DFT (LDA) predicts that barium magnesium phosphide (BaMg₂P₂) (space group P3̄m1) (+2.25% biaxial strain in the (0001) plane) has a CBM effective mass of 0.38 m_0.
rev-vdW-DF2 gives Ge₄S₂SeTe (space group Pm) (+1% biaxial strain in the (001) plane) a V/N of 23.9 Å³/atom.
In the lab, CuCl (F-43m) shows a highest zone-centre phonon of 166 cm⁻¹ (4.2 K, inelastic neutron scattering). DFT (PBE) gives wurtzite CuCl (space group P63mc) (remark: without LO-TO splitting) a highest phonon wavenumber at q = 0 (without LO–TO splitting) of 247 cm-1.
SevenNet-l3i5 (machine-learned potential) predicts that Li2Lu (space group Fd-3m) has a formation energy from the elements of 0.10 eV atom⁻¹.
Experiment gives PbCl2 (orthorhombic, Pnma) a density of 5.909 g/cm³ (277 K). rev-vdW-DF2 predicts that lead(II) chloride (space group P3̄m1) has a mass per unit volume of 5.005 g/cm^3, an average nearest-neighbor distance ⟨dNN⟩ of 2.921 angstrom, an a of 4.342 angstrom and an average nearest-neighbor distance at the 3-coordinate Cl site of 2.921 angstrom.
HSE06@PBE predicts that AlBN₂ (space group R3m) has a calculated smallest direct gap of 5.384 eV.
WC predicts that indium scandium oxide (InScO₃) (space group R32) (+2.25% shear strain between [1-100] and [0001]) has a calculated smallest direct gap of 3.077 eV.
PET-OMAD-S (machine-learned potential) gives tantalum vanadium sulfide (TaVS₅) (space group I4mm) a V/N of 30.8 Å³/atom.
r²SCAN+rVV10 predicts that gallium oxide (Ga₃O₄) (space group Imma) (on the lattice of Al3O4) has a DOS near EF (about ±0.4 eV) of 0.150 states/eV per atom.
DFT (PBEsol) predicts that CGePb₂ (space group P3m1) has a bulk modulus B of 57 GPa.
DFT (PBEsol) gives ordered In₀.₅Al₀.₅ (space group R3̄m) (remark: doubtful: the k-mesh, or the interpolation on it, may be too coarse) a DOS near EF (about ±0.2 eV) of 0.435 states/eV per atom and an average vF of 13.68 10⁵ m/s.
In the lab, MgSiN2 (Pna21) shows a smallest direct gap of 6.35 eV (film, optical transmittance). DFT (LDA) gives MgSiN2 (space group R3m) a calculated smallest direct gap of 1.741 eV.